compound	space group	system	experiment	method	remark	result
Ga3N2As	#156	silicon at the nitrogen position (site 1 of 2), 1 of 8 replaced	-	r2SCAN meta-GGA	-	density of states within about 0.4 eV of the Fermi level 0.087 states/eV per atom
WGeSi	#8	bismuth at the silicon position (next to 5 Ge and 5 W), 1 of 12 replaced	-	r²SCAN+rVV10	-	density of states within about 0.4 eV of the Fermi level 0.179 states/eV per atom
1T'-MoTe2	-	-	-	PBE+D3(BJ)	-	density of states within about 0.4 eV of the Fermi level 0.367 states/eV per atom
Nb2TaN3	#187	neutral vacancy on the niobium sublattice, 24-atom supercell	-	GGA-PBE	-	density of states within about 0.4 eV of the Fermi level 0.304 states/eV per atom
MnP-type IrSi	-	-	-	GGA-PBE	-	density of states within about 0.4 eV of the Fermi level 0.374 states/eV per atom
LaNi2B2C	I4/mmm	-	-	GGA-PBE	-	density of states within about 0.4 eV of the Fermi level 0.355 states/eV per atom
Pt2PdAu	Pmm2	-	-	GGA-PBEsol	doubtful: the average over energy may be far from the value at the Fermi level itself, and can even change the other way	density of states within about 0.4 eV of the Fermi level 1.220 states/eV per atom
MoW2ReTe8	#6	-	-	PBE+D3(BJ)	-	density of states within about 0.4 eV of the Fermi level 0.393 states/eV per atom
ordered HfS0.5SeTe0.5	#156	neutral hafnium self-interstitial, 24-atom supercell	-	r²SCAN+D3(BJ)	-	density of states within about 0.4 eV of the Fermi level 0.286 states/eV per atom
NbWTi2O8	Pm	-	-	r²SCAN+rVV10	-	density of states within about 0.4 eV of the Fermi level 0.406 states/eV per atom
WZr4C5	#166	-	-	GGA-PBE	-	density of states within about 0.4 eV of the Fermi level 0.241 states/eV per atom
PtSnSe4	#10	indium at the tin position, 1 of 4 replaced	-	rev-vdW-DF2	-	density of states within about 0.4 eV of the Fermi level 0.250 states/eV per atom
ordered Hf0.8Ti0.2C	#166	boron at the carbon position (site 3 of 3), 5% B doping	-	DFT-LDA	-	density of states within about 0.4 eV of the Fermi level 0.175 states/eV per atom
CoS2	#205	-	ordered moment 0.85 μB (for Co, neutron diffraction)	GGA-PBEsol	-	density of states within about 0.4 eV of the Fermi level 0.569 states/eV per atom; spin polarisation near the Fermi level 24.89 %; largest spin moment on one atom 0.721 μB
SnZrTe	#129	lead at the zirconium position, 1 of 8 replaced	-	AM05	-	density of states within about 0.4 eV of the Fermi level 0.269 states/eV per atom
Pd5La	#191	neutral vacancy on the palladium sublattice (8-fold site), 36-atom supercell	-	rev-vdW-DF2	-	density of states within about 0.4 eV of the Fermi level 0.698 states/eV per atom